Compound, Symmetry, System, Method, Remark, Result, experiment
CaZrO2S, P4/mmm, -, DFT (PBEsol), -, lowest optical phonon at the zone centre (negative if imaginary) -226.8 cm⁻¹, -
zinc germanium nitride (ZnGeN2), R3m, -, DFT (PBEsol), -, volume 12 Å³ per atom, ZnGeN2 (Pna21): volume = 11.40 Å³/atom (diffraction)
Zr5C2N3, R-3m, under biaxial strain of -1.5% in the (0001) plane, PET-MAD-S 1.6 (machine-learned potential), -, volume 12 Å³ per atom, -
CuAu-type NaBi, -, under 1.5 GPa, DFT (PBE), without LO-TO splitting, highest zone-center phonon 173 cm⁻¹, -
Zr3NbTi4Si8, Pmm2, +0.8% biaxial strain in the (001) plane, DFT (PBE), -, "density of states within about 0.4 eV of the Fermi level 0.580 states/eV per atom; energy relative to the unstrained cell 1.478 meV/atom; mean in-plane stress, positive in tension 1.827 GPa", -
ordered HfSn0.5Ge0.5O4, Cmmm, under biaxial strain of +0.75% in the (010) plane, rev-vdW-DF2, -, hole mass (harmonic mean over directions) 1.790 m_e, -
Y3ScO6, R3, under biaxial strain of +0.5% in the (10-10) plane, PET-OMAD-S (machine-learned potential), -, volume 14 Å³ per atom, -
Fe5Ni, P-6m2, -, r2SCAN meta-GGA, not the ground state, calculated band gap 0.0 eV, -